IrN2 in P21/c, -2.25% biaxial strain in the (100) plane, other dimensions held
functional: DFT (PBEsol)
remark: doubtful: two programs disagree under PBEsol
strain-induced change in total energy: 31.93 meV per atom

BaSrZn2Si2 in P-6m2
functional: r2SCAN meta-GGA
heat of formation: -0.48 eV per atom

Pb2Cd3SeTe4 in I4mm
functional: HSE06 hybrid DFT
theoretical VBM–CBM gap: 0.00 eV

MgHgZnS3 in P3m1
functional: DFT (PBEsol)
hole eff. mass (directional harmonic avg.): 0.346 m0
G_Hill: 20.04 GPa
E_VRH: 54.42 GPa
C11: 95.36 GPa
C12: 50.18 GPa

ZrRhGa in P-62m
functional: OFR2
cell volume per atom: 16.6 Å³/atom

KCdCO3F in P-6m2, at 1.5 GPa
functional: DFT-LDA
theoretical VBM–CBM gap: 1.83 eV
expt.: KCdCO3F (P-6m2) at ambient pressure: optical gap = 5.11 eV (powder, diffuse reflectance)

TiPt2Al5 in P2/m
functional: MACE-MPA-0 (machine-learned potential)
compression modulus: 138 GPa

Ba3Ge4 in Immm, at 6 GPa
functional: N12
average DOS within approximately ±0.2 eV of the Fermi level: 0.574 states/eV per atom

Sn2Pb2GeSTe4 in Imm2, +1% biaxial strain in the (001) plane
functional: GLLB-SC
theoretical VBM–CBM gap: 1.12 eV

InGa2Sc3N6 in Amm2, +1% biaxial strain in the (001) plane
functional: PET-MAD-S 1.6 (machine-learned potential)
cell volume per atom: 12.9 Å³/atom

Ta3Co3Cu4 in P3m1
functional: r2SCAN meta-GGA
remark: doubtful: it includes the strain energy of another functional's geometry
heat of formation: 0.31 eV per atom

Sr6AgPt in P-3
functional: r2SCAN meta-GGA
cell volume per atom: 45.2 Å³/atom

Ta3Nb2Fe in Cmmm, no spin
functional: DFT (PBEsol)
theoretical VBM–CBM gap: 0.00 eV

ordered SiS1.5Se0.5 in P1, P1 order
functional: rev-vdW-DF2
cell volume per atom: 25.1 Å³/atom

FeAlPb in I4mm
functional: r2SCAN meta-GGA
crystal density: 8.433 g cm⁻³
mean nearest-neighbour distance: 2.675 angstrom

ordered Ge1.5Si1.5N4 in R3, +3% uniaxial strain along [0001]
functional: r2SCAN meta-GGA
remark: doubtful
hole eff. mass (directional harmonic avg.): 1.329 m0